| formula | space group | system | method | remark | result | experimental value |
|---|---|---|---|---|---|---|
| MoSi2-type FeAl2 | - | - | DFT (PBEsol) | - | density 4.872 g/cm³; mean distance to the nearest neighbour 2.467 Å; lattice constant a 2.971 Å; lattice constant c 8.478 Å; mean distance from the Fe site to its 14 nearest neighbours 2.680 Å | a = 3.031, c = 8.496 Å (powder XRD) |
| CuInO2 | R3m | uniaxial [11-20] strain of -0.75% | PET-OMAD-S (machine-learned potential) | - | energy relative to the unstrained cell 0.090 meV/atom; uniaxial stress, positive in tension -0.169 GPa | - |
| Bi8Se3P | P3m1 | - | PBE+D3(BJ) | - | energy of formation -0.1 eV per atom | - |
| Hf2ZrTiO8 | Pm | (001) plane strained biaxially by -1.5% | DFT (PBEsol) | - | theoretical smallest direct gap 3.139 eV | - |
| CTiO4 | I41/amd | - | MACE-MPA-0 (machine-learned potential) | - | lowest optical phonon at the zone centre (negative if imaginary) 124.0 cm⁻¹ | - |
| PbMgSSe | P3m1 | - | PET-MAD-S 1.6 (machine-learned potential) | without LO-TO splitting | top optical phonon 255 cm⁻¹ | - |
| CuCoS2 | R-3m | - | MACE-MPA-0 (machine-learned potential) | - | bulk modulus 81 GPa | - |
| In3ScO6 | R3 | - | hybrid DFT (HSE06) | - | theoretical band gap 3.7 eV | - |
| ScGa2AlO6 | R3 | - | MS2 | doubtful: it includes the strain energy of another functional's geometry | energy of formation -2.7 eV per atom | - |
| Ge5Si | P-3m1 | -2% biaxial strain in the (0001) plane | PET-OMAD-S (machine-learned potential) | - | volume 22 Å³ per atom | - |
| Ba3HfTi2O9 | P4/mmm | - | DFT (PBE) | - | theoretical smallest direct gap 1.975 eV | - |
| ordered Mg0.5Zn0.5Se | R3m | +3% [0001] uniaxial strain, lateral dimensions fixed | DFT (PBE) | - | theoretical band gap 1.4 eV | - |